First-principles data

the Boltzmann equation for a metal (on r²SCAN's electron-phonon coupling, with PBEsol's spin-orbit correction) run on SnZr2 (P63/mmc), spin-orbit: if heavy finished: ρ_ph(300 K) from r2SCAN with any SOC correction = 50.84 μΩ cm, phonon-limited resistivity at room temperature along the most conductive direction (r2SCAN, with any spin-orbit correction) = 27.17 μΩ cm, r2SCAN electrical resistivity anisotropy ratio (max/min, including any SOC correction) = 3.32, electron λ_mfp (300 K, r2SCAN, any SOC correction applied) = 11.4 nm, electron transport relaxation time τ_tr at room temperature (Drude model, r2SCAN, incl. any SOC correction) = 35.4 fs, ρ(300 K) for 8 nm × 8 nm wire (r2SCAN, SOC-corrected where applicable) = 49.8 μΩ cm
r²SCAN with the gap of HSE06, with independent particles run on Li3PS4 (Pna21), gap: HSE06, wavelength: 193, period: 100, width: 30, height: 150 finished: n (film, λ = 193 nm) = 2.40, imaginary refractive index k of the film at 193 nm = 0.88
r²SCAN+rVV10 run on RuMgB4 (Pbam) finished: computed energy band gap = 0.0 eV
r²SCAN+U run on WVO5 (P4/nmm) finished: E_form = -2.2 eV atom⁻¹
DFT (r2SCAN) run on TcReW2 (P42/mmc) finished: E_form = 0.1 eV atom⁻¹
r²SCAN+U run on CuKO (Cmcm) finished: mean atomic volume = 21 A^3/atom; vs measured: CuKO (I-4m2): volume = 19.82 Å³/atom (diffraction)
DFT (r2SCAN) run on Bi2CaTe4 (R-3m) finished: ε_inf = 13.91
r²SCAN's bands fitted to HSE06's (with spin-orbit coupling) run on CdTe3 (C2/c), temperature: 600, bands: hse06, carriers: holes, doping: 19 finished: E_g used (HSE06+SOC) = 0.38 eV
hybrid DFT (HSE06) run on TiHfPb2O6 (R3m) finished: magnetization M = 0.0 μB per atom
r²SCAN+U run on MoTiGdO6 (Pna21) (remark: the magnetic order is undecided) finished: maximum on-site magnetic moment = 6.87 Bohr magnetons, spontaneous magnetization = 0.00 T, energy of the lowest non-ferromagnetic order relative to the ferromagnetic state = -2 meV per magnetic atom
r²SCAN+U, harmonic run on VAlO4 (P-1), element: V finished: r2SCAN+U rms vibrational amplitude of V per Cartesian direction at 298 K = 0.062 Å
DFT (r2SCAN) run on Ga2SiO5 (P-1) finished: G = 98 GPa, Young modulus = 246 GPa
r²SCAN+rVV10 run on HfK2Te2Cl (P63/mmc) finished: light transmittance τ_v of a layer of thickness 200 nm under daylight illumination = 2 %, plasmonic quality factor −ε_1/ε_2 at 555 nm = 0.00, power reflection coefficient at 555 nm = 24 %, polarised reflectance contrast ΔR at 555 nm = 1 points
DFT (r2SCAN) run on Al6N5 (P3m1) finished: polarised reflectance contrast ΔR at 555 nm = 23 points
strained cells' levels (r²SCAN, without spin-orbit coupling) run on ordered Sn0.5Ge0.5Te (R3m), temperature: 600, bands: hse06, carriers: holes, doping: 19 finished: hole deformation potential = 3.1 eV
DFT (PBEsol) run on Hf12Ti8Be2Ga5Sb9 (P-62m), (10-10) surface finished: surface energy σ = 1.4 J/m2
r²SCAN+rVV10 run on Ga4As4H4ICl3 (Pm) finished: G = 15 GPa, Young modulus = 38 GPa
DFT (r2SCAN) run on AlZnGeN3 (C222), temperature: 300 finished: LTC in the direction of easiest heat flow at room temperature from the phonon Boltzmann equation at the r2SCAN level = 68.21 W/m-K, r2SCAN-BTE orientationally averaged lattice thermal conductivity at room temperature in the isotopically pure limit = 70.33 W/m-K, 4ph scattering rate Γ_4ph normalised by the total rate for heat-carrying modes at room temperature (BTE with r2SCAN force constants) = 2.6 %, r2SCAN BTE mean free path Λ_50 at 50% thermal conductivity accumulation at room temperature = 387.1 nm, lattice contribution to the thermal conductivity along a at room temperature (Boltzmann transport, r2SCAN functional) = 68.21 W/m-K, r2SCAN lattice thermal conductivity κ_L in the b direction at room temperature from the phonon Boltzmann equation = 55.74 W/m-K
DFT (r2SCAN) run on Nb9Zr(121) surface (P4/m) finished: workfunction = 4.5 eV
DFT (PBEsol) run on Ga3Ir2Os2Hf (R3m) finished: G = 100 GPa, Young modulus = 266 GPa
DFT (r2SCAN) run on Ga7Fe16Sc6As (Fm-3m) finished: magnetization M = 1.4 μB per atom
DFT (r2SCAN) run on Al7Be (Fm-3m) finished: volumetric mass density = 2.72 g/cm^3, E_coh = 3.53 eV atom⁻¹, total density of states (TDOS) at E_F = 0.282 per eV per atom
hybrid DFT (HSE06) run on hexagonal TiBaO3 (P63/mmc) finished: mean atomic volume = 13 A^3/atom; vs measured: volume = 13.21 Å³/atom (296 K, diffraction)
DFT (r2SCAN) run on CsRbGa2TaO5(AsO4) (P21) finished: r2SCAN high-frequency relative permittivity = 3.22
strained cells' levels (r²SCAN, without spin-orbit coupling) run on ordered Mg0.375Cd0.625Se2 (R-3), temperature: 600, bands: hse06, carriers: holes, doping: 19 finished: hole deformation potential = 1.1 eV
DFT (r2SCAN) run on scheelite-type BiLiF4 finished: mean atomic volume = 13 A^3/atom; vs measured: volume = 13.25 Å³/atom (diffraction)
r²SCAN+rVV10 run on MgXe2F12B2 (Fdd2) finished: E_form = -2.4 eV atom⁻¹
r²SCAN+rVV10 run on Li3ScTiV3Co5Ge5 (Cm) finished: mean atomic volume = 13 A^3/atom
r²SCAN+U run on W3Mn2O8 (P63mc) finished: computed energy band gap = 2.4 eV
r²SCAN+rVV10 run on Sn3As4(001) surface (I-42m) finished: surface energy σ = 0.6 J/m2
DFT (r2SCAN) run on Mn4B4H (Pmm2) finished: computed energy band gap = 0.0 eV
DFT (r2SCAN) run on Al2Be3Ce3O12(110) surface (Ia-3d) finished: surface energy σ = 1.7 J/m2